First-principles data

BaSrHfZrO6 [R-3m], -2% uniaxial strain along [1-100] | PBEsol | cell parameter a 5.780 Å | unit-cell edge length c 28.90 Å | crystallographic density D_x 6.953 g/cm3 | average nearest-neighbour interatomic distance 2.225 Å | shortest center-to-vertex distance in the O coordination polyhedron 2.046 Å | maximum first-shell O–neighbour separation r_max 2.082 Å
Tl2ClI [Amm2] | PBEsol | cell parameter a 4.903 Å | length of lattice vector b 4.510 Å | unit-cell edge length c 12.28 Å | crystallographic density D_x 6.987 g/cm3 | average nearest-neighbour interatomic distance 3.084 Å | shortest center-to-vertex distance in the Cl coordination polyhedron 2.920 Å
La1 Na1 O6 Ru2 [I4̄2m, no. 121], -0.8% biaxial strain in the (001) plane | PBE | cell parameter a 5.429 Å | unit-cell edge length c 8.026 Å | crystallographic density D_x 6.459 g/cm3 | average nearest-neighbour interatomic distance 2.082 Å | shortest center-to-vertex distance in the O coordination polyhedron 1.977 Å | maximum first-shell O–neighbour separation r_max 2.007 Å
ordered In₀.₂₅Al₀.₇₅P₀.₅As₀.₅ [Pmm2, no. 25], -0.8% uniaxial strain along [100] | r2SCAN | cell parameter a 3.973 Å | length of lattice vector b 4.018 Å | unit-cell edge length c 11.42 Å | crystallographic density D_x 3.714 g/cm3 | average nearest-neighbour interatomic distance 2.423 Å | shortest center-to-vertex distance in the As coordination polyhedron 2.443 Å
O9 Pb3 Sn1 Ti2 [P4mm, no. 99] | r2SCAN | cell parameter a 3.961 Å | unit-cell edge length c 12.44 Å | crystallographic density D_x 8.337 g/cm3 | average nearest-neighbour interatomic distance 2.056 Å | shortest center-to-vertex distance in the Ti coordination polyhedron 1.799 Å | maximum first-shell Ti–neighbour separation r_max 2.255 Å
Fe1 Pd1 [R3̄m, no. 166] | PBEsol | cell parameter a 2.679 Å | unit-cell edge length c 12.88 Å | crystallographic density D_x 10.09 g/cm3 | average nearest-neighbour interatomic distance 2.647 Å | shortest center-to-vertex distance in the Pd coordination polyhedron 2.647 Å | maximum first-shell Pd–neighbour separation r_max 2.679 Å
Co1 Ho2 In8 [P4/mmm, no. 123] | PBE | cell parameter a 4.596 Å | unit-cell edge length c 12.17 Å
CaCO3 [Pnma], -1% uniaxial strain along [001] | PBE | cell parameter a 6.697 Å | length of lattice vector b 8.546 Å | unit-cell edge length c 4.497 Å | crystallographic density D_x 2.583 g/cm3 | average nearest-neighbour interatomic distance 1.514 Å | shortest center-to-vertex distance in the Ca coordination polyhedron 2.382 Å; vs experiment: CaCO3 (Pnma): a = 5.743, b = 4.962, c = 7.969 Å (diffraction, on the paper's own axes); unstrained CaCO3 (aragonite, Pnma): density 2.93 g/cm³ (mineral specific gravity)
Ga1 Ge2 V1 [R3m, no. 160] | PBE+D3(BJ) | cell parameter a 2.810 Å | unit-cell edge length c 28.59 Å | crystallographic density D_x 6.778 g/cm3 | average nearest-neighbour interatomic distance 2.701 Å | shortest center-to-vertex distance in the Ge coordination polyhedron 2.673 Å | maximum first-shell Ge–neighbour separation r_max 3.247 Å
alpha-SnO, +3% biaxial strain in the (001) plane | PBE+D3(BJ) | cell parameter a 3.954 Å | crystallographic density D_x 6.169 g/cm3 | average nearest-neighbour interatomic distance 2.273 Å | shortest center-to-vertex distance in the O coordination polyhedron 2.273 Å | maximum first-shell O–neighbour separation r_max 2.273 Å; vs experiment: unstrained SnO (litharge type (B10), P4/nmm): a = 3.796 Å; unstrained SnO (tetragonal, P4/nmm): density 6.45 g/cm³ (298 K)
ordered SnGe₁.₅Si₀.₅N₄ [Cm, no. 8], +1.2% uniaxial strain along [001] | PBEsol | cell parameter a 10.29 Å | length of lattice vector b 5.947 Å | unit-cell edge length c 6.074 Å | crystallographic density D_x 6.520 g/cm3 | average nearest-neighbour interatomic distance 1.949 Å | shortest center-to-vertex distance in the N coordination polyhedron 1.900 Å
Ba2 Mo1 O6 Ti1 [P4/mmm, no. 123], -0.5% biaxial strain in the (001) plane | PBE | cell parameter a 4.006 Å | unit-cell edge length c 8.171 Å | crystallographic density D_x 6.516 g/cm3 | average nearest-neighbour interatomic distance 2.171 Å | shortest center-to-vertex distance in the Mo coordination polyhedron 2.003 Å | maximum first-shell Mo–neighbour separation r_max 2.060 Å
SbPO5 [C2/c] | LDA | cell parameter a 6.714 Å | length of lattice vector b 8.083 Å | unit-cell edge length c 7.022 Å | crystallographic density D_x 4.505 g/cm3 | average nearest-neighbour interatomic distance 1.644 Å | β (conventional cell) 115.8 deg; vs experiment: a = 6.791, b = 8.033, c = 7.046 Å (diffraction structure determination, on the paper's own axes)
Ir2Co3 [Immm], -1.5% biaxial strain in the (001) plane | PBE | cell parameter a 2.608 Å | length of lattice vector b 3.594 Å | unit-cell edge length c 13.09 Å | crystallographic density D_x 15.19 g/cm3 | average nearest-neighbour interatomic distance 2.480 Å | shortest center-to-vertex distance in the Co coordination polyhedron 2.395 Å
ordered Sn₀.₅Ge₀.₅ [P6₃mc, no. 186] | PBEsol | cell parameter a 4.306 Å | unit-cell edge length c 7.085 Å | crystallographic density D_x 5.585 g/cm3 | average nearest-neighbour interatomic distance 2.640 Å | shortest center-to-vertex distance in the Sn coordination polyhedron 2.640 Å | maximum first-shell Sn–neighbour separation r_max 2.654 Å
ScIrSi3 [I4mm], +4.5% uniaxial strain along [110] | PBEsol | cell parameter a 4.116 Å | unit-cell edge length c 9.658 Å | crystallographic density D_x 6.538 g/cm3 | average nearest-neighbour interatomic distance 2.431 Å | shortest center-to-vertex distance in the Si coordination polyhedron 2.280 Å | maximum first-shell Si–neighbour separation r_max 2.510 Å
Br1 Hg1 [I4/mmm, no. 139] | r²SCAN+D3(BJ) | cell parameter a 4.641 Å | unit-cell edge length c 11.29 Å | crystallographic density D_x 7.661 g/cm3 | average nearest-neighbour interatomic distance 2.589 Å; vs experiment: a = 4.65, c = 11.12 Å (calomel type (D3_1)), density 7.51 g/cm³
Ge2 O6 Sn1 Ti1 [I4mm, no. 107], at 6 GPa | r2SCAN | cell parameter a 5.298 Å | unit-cell edge length c 8.807 Å | crystallographic density D_x 5.479 g/cm3 | average nearest-neighbour interatomic distance 1.946 Å | mean distance between the titanium site and the 6 closest atoms 1.974 Å
Co2 Fe1 Pt1 [Pmm2, no. 25], +2.4% uniaxial strain along [010] | PBEsol | cell parameter a 2.606 Å | length of lattice vector b 4.238 Å | unit-cell edge length c 4.377 Å | crystallographic density D_x 12.67 g/cm3 | average nearest-neighbour interatomic distance 2.506 Å | shortest center-to-vertex distance in the Fe coordination polyhedron 2.476 Å
Bi5 Sb1 Te9, two-dimensional (2D) nanosheet | PBE | cell parameter a 7.643 Å | average nearest-neighbour interatomic distance 3.092 Å | geometric thickness (center to center of the outermost atoms) 7.543 Å
K1 Li1 O1 S1 [P3m1, no. 156] | PBE | cell parameter a 4.424 Å | unit-cell edge length c 9.950 Å | crystallographic density D_x 1.853 g/cm3 | average nearest-neighbour interatomic distance 2.101 Å
Br3 Cs1 Cu2 [Cmcm, no. 63], -1.2% biaxial strain in the (001) plane | PBE | cell parameter a 10.54 Å | length of lattice vector b 13.56 Å | unit-cell edge length c 5.382 Å | crystallographic density D_x 4.317 g/cm3 | average nearest-neighbour interatomic distance 2.674 Å | shortest center-to-vertex distance in the Cs coordination polyhedron 3.706 Å; vs experiment: Br3 Cs1 Cu2 (Cmcm): a = 9.871, b = 12.348, c = 5.813 Å (diffraction, on the paper's own axes)
Ba1 Fe2 Se3 [Cmcm, no. 63] | LDA | cell parameter a 8.817 Å | length of lattice vector b 10.66 Å | unit-cell edge length c 5.255 Å | crystallographic density D_x 6.532 g/cm3 | average nearest-neighbour interatomic distance 2.409 Å
Se1 Sn1 Te1 [P3m1, no. 156] | PBE+D3(BJ) | cell parameter a 4.120 Å | unit-cell edge length c 5.494 Å | crystallographic density D_x 6.688 g/cm3 | average nearest-neighbour interatomic distance 2.892 Å | shortest center-to-vertex distance in the Te coordination polyhedron 2.968 Å | maximum first-shell Te–neighbour separation r_max 3.201 Å
LaYAl2O6 [R32] | PBEsol | cell parameter a 5.309 Å | unit-cell edge length c 12.85 Å | crystallographic density D_x 5.998 g/cm3 | average nearest-neighbour interatomic distance 1.983 Å
NaCuMnF6 [P42nm] | PBE+U | cell parameter a 5.038 Å | unit-cell edge length c 9.333 Å
Sc5In2N7 [Immm], -2.4% uniaxial strain along [100] | PBEsol | cell parameter a 3.134 Å | length of lattice vector b 4.562 Å | unit-cell edge length c 22.41 Å | crystallographic density D_x 5.726 g/cm3 | average nearest-neighbour interatomic distance 2.215 Å | shortest center-to-vertex distance in the Sc coordination polyhedron 2.178 Å
Al7 As5 P2 [R3m, no. 160], +1% biaxial strain in the (0001) plane | PBE | cell parameter a 4.048 Å | unit-cell edge length c 68.36 Å | crystallographic density D_x 3.211 g/cm3 | average nearest-neighbour interatomic distance 2.449 Å | shortest center-to-vertex distance in the P coordination polyhedron 2.388 Å | maximum first-shell P–neighbour separation r_max 2.447 Å
calcite-type FeBO3 [R-3c], -0.8% uniaxial strain along [0001] | r2SCAN (remark: not the ground state) | cell parameter a 4.653 Å | unit-cell edge length c 14.37 Å | crystallographic density D_x 4.241 g/cm3 | average nearest-neighbour interatomic distance 1.510 Å | shortest center-to-vertex distance in the O coordination polyhedron 1.379 Å | maximum first-shell O–neighbour separation r_max 1.379 Å; vs experiment: unstrained FeBO3 (rhombohedral calcite structure, R-3c): a = 4.626, c = 14.493 Å (single crystal); unstrained FeBO3 (trigonal, R-3c): density 4.28 g/cm³ (298 K, X-ray density)
CsHgBr3 [P63/mmc] | PBEsol | cell parameter a 7.635 Å | unit-cell edge length c 6.841 Å | crystallographic density D_x 5.513 g/cm3 | average nearest-neighbour interatomic distance 3.015 Å
Co3 Ni2 Si10 [Immm, no. 71], +3% biaxial strain in the (001) plane | PBEsol | cell parameter a 3.877 Å | length of lattice vector b 5.493 Å | unit-cell edge length c 18.35 Å | crystallographic density D_x 4.886 g/cm3 | average nearest-neighbour interatomic distance 2.308 Å | shortest center-to-vertex distance in the Co coordination polyhedron 2.299 Å
ordered Na₀.₅Li₀.₅Mn₂S₄ [F4̄3m, no. 216], at 5 GPa | PBEsol | cell parameter a 9.708 Å | crystallographic density D_x 3.675 g/cm3 | average nearest-neighbour interatomic distance 2.292 Å | shortest center-to-vertex distance in the S coordination polyhedron 2.279 Å | maximum first-shell S–neighbour separation r_max 2.401 Å | (V − V_0)/V_0 -5.721 %